DFT results

crystal	symmetry	system	experiment	method	result
chalcopyrite copper aluminium diselenide	-	+3% (100) biaxial strain	unstrained CuAlSe2 (I-42d): band gap = 2.5 eV (optical absorption and thermoreflectance)	LDA	calculated smallest direct gap 1.067 eV
MgZr$_{3}$C	Pm-3m	-	-	LDA	mean density of states in a window of roughly ±0.2 eV centred on E$_{F}$ 0.572 states/eV per atom
Zr$_{4}$RuCo	I422	-	-	MS2	mean atomic volume 19.1 Å³ per atom
Co$_{3}$Ga	I4/mmm	-	-	LDA+SOC	magnetization M 0.85 μ_B/atom
BaRhSeO$_{6}$	P312	-	-	r²SCAN	density 5.347 g/cm^3; ⟨d$_{NN}$⟩ 1.935 Å; lattice parameter a 5.071 Å; lattice constant c 5.789 Å; average distance from the Se site to its 6 nearest neighbors 1.823 Å
CdZrF6	P-31c	-1.5% biaxial strain in the (0001) plane	-	HSE06	lattice parameter a 5.506 Å; lattice constant c 10.28 Å; density 3.907 g/cm^3; ⟨d$_{NN}$⟩ 2.042 Å; minimum first-shell distance around Cd 2.242 Å; maximum first-shell bond length around cadmium 2.242 Å
Al3NbMo4	P4/mmm	-	-	PBEsol	mean atomic volume 15.5 Å³ per atom
LiVC2O6	R-3	-	-	HSE06	magnetization M 0.20 μ_B/atom
matlockite-type CaFCl	-	-2.4% (001) biaxial strain	-	DD-r2SCANH	calculated band gap E$_{g}$ 9.36 eV
Cu$_{3}$Ni$_{3}$Sn$_{2}$	Pm	-	-	PBEsol	mean density of states in a window of roughly ±0.2 eV centred on E$_{F}$ 0.484 states/eV per atom
Ta$_{2}$SiC	P6$_{3}$/mmc	-	-	PBEsol	mean density of states in a window of roughly ±0.2 eV centred on E$_{F}$ 0.329 states/eV per atom
AuNiSn	P-62m	+0.8% (11-20) biaxial strain	-	MS-PBEl	mean density of states in a window of roughly ±0.2 eV centred on E$_{F}$ 0.568 states/eV per atom
Ta$_{2}$Mo$_{5}$	R-3m	(10-10)-plane biaxial strain: +2%, cell clamped out of plane	-	PBEsol	mean density of states in a window of roughly ±0.2 eV centred on E$_{F}$ 0.476 states/eV per atom; total energy per atom referenced to zero strain 21.58 meV per atom; mean in-plane stress (negative in compression) 10.71 GPa
Sc3Sn	Pm-3m	on the lattice of Ti3Sn	-	MACE-MPA-0 (machine-learned potential)	bulk modulus K 151 GPa
ordered Ge$_{0.25}$Sn$_{0.75}$Te$_{0.25}$Se$_{0.75}$	Imma	42% unlike-species pairs, Imma ordering	-	r²SCAN	density 6.019 g/cm^3; ⟨d$_{NN}$⟩ 2.898 Å; lattice parameter a 8.517 Å; lattice parameter b 8.539 Å; lattice constant c 12.04 Å
ordered Mg$_{0.8}$Zn$_{0.2}$S$_{0.2}$Se$_{0.8}$	P1	-1% [001] uniaxial strain	-	PBEsol	calculated smallest direct gap 2.350 eV